Simulation summary

tetragonal CuPd$_3$Sb$_4$Sr$_2$ (space group P$\bar{4}$m2)
functional: r2SCAN meta-GGA
Sb 5p electron count per atom (filled states): 3.8
centre of gravity of the occupied Sb 5p states with respect to the Fermi energy: -3.24 eV

monoclinic C$_{10}$H$_8$CdN$_2$O$_2$S$_2$ (space group P2$_1$/c)
functional: r²SCAN+rVV10
C11: 26.1 GPa
C12: 10.7 GPa
C13: 7.0 GPa
C22: 25.9 GPa
C23: 17.9 GPa
C33: 31.7 GPa

rhombohedral Br$_4$K$_6$O (space group R$\bar{3}$c)
functional: HSE06 hybrid DFT
theoretical direct gap E$_g$^dir: 3.04 eV
theoretical fundamental gap including spin–orbit effects: 3.04 eV

rhombohedral Ir$_2$NiY$_4$ (space group R$\bar{3}$m)
functional: r2SCAN meta-GGA
theoretical band-gap energy: 0.00 eV

orthorhombic Al$_2$Ti$_3$Zn (space group Cmmm)
functional: r2SCAN meta-GGA
magnitude of e²qQ/h at the Al site: 9.08 MHz
highest nuclear quadrupole resonance frequency of aluminum: 2.72 MHz

cubic HfIrMgPt (space group F$\bar{4}$3m)
functional: r2SCAN meta-GGA
Drude plasma frequency: 6.20 eV
square root of the mean-square Fermi velocity: 7.66 ×10⁵ m/s
ρ$_{0λ}$ product: 10.1 ×10⁻¹⁶ Ω m²

C22H28Br2N4O2PtS2 (space group P-1)
functional: r²SCAN+rVV10
first-neighbor distance r(Pt–S): 2.31 angstrom
first-neighbor distance r(H–Br): 2.38 angstrom

β-titanium(III) chloride
functional: r²SCAN+U+rVV10
atomic volume: 24.5 Å³/atom
lab value: volume = 24.77 Å³/atom (diffraction)

orthorhombic CaMg$_2$Pt (space group Pnma)
functional: r2SCAN meta-GGA
CIELAB lightness L*: 84
a*: 0.00
b* (CIELAB color): 6
chroma (C*$_{ab}$): 6

hexagonal B$_2$CaNi$_3$ (space group P6/mmm)
functional: r2SCAN meta-GGA
first-neighbor distance r(Ni–B): 2.09 angstrom
first-neighbor distance r(Ca–B): 2.89 angstrom

monoclinic Ba$_2$Cs$_2$O$_6$Pu (space group C2/m)
functional: r2SCAN meta-GGA
abs(m$_{spin}$) on Pu (SOC): 1.91 μ_B
total spin magnetization with SOC: 1.87 μB per formula unit

monoclinic Se$_2$Te$_2$Ti$_3$ (space group C2/m)
functional: r2SCAN meta-GGA
E$_{form}$: -1.12 eV atom⁻¹

tetragonal InMg$_5$Sn$_4$ (space group P4/mmm)
functional: r2SCAN meta-GGA
atomic volume: 23.6 Å³/atom

triclinic C$_9$H$_5$ClN$_2$OS (space group P$\bar{1}$)
functional: r²SCAN with spin–orbit coupling
magnitude of the valence-band spin splitting: 0.00 meV
spin-splitting coefficient α$_{VB}$: 0.00 eV Å
spin splitting Δ$_{CB}$: 0.00 meV
spin-splitting coefficient α for conduction electrons: 0.00 eV Å

TbRe2SiC (space group Cmcm, #63)
functional: r2SCAN meta-GGA
volume-specific absorption cross-section σ$_{abs}$/V of a small sphere in H₂O (400–700 nm): 16 μm²/μm³
volume-specific absorption cross-section σ$_{abs}$/V of a small sphere in H₂O (700–1350 nm): 4.9 μm²/μm³

tetragonal B$_2$La$_2$Rh$_5$Sn (space group P4/mbm)
functional: r2SCAN meta-GGA
EFG V$_{zz}$ (B): -0.44 ×10²¹ V/m²
η of the EFG at B: 0.84
magnitude of e²qQ/h at the B site: 0.428 MHz
highest nuclear quadrupole resonance frequency of boron: 0.238 MHz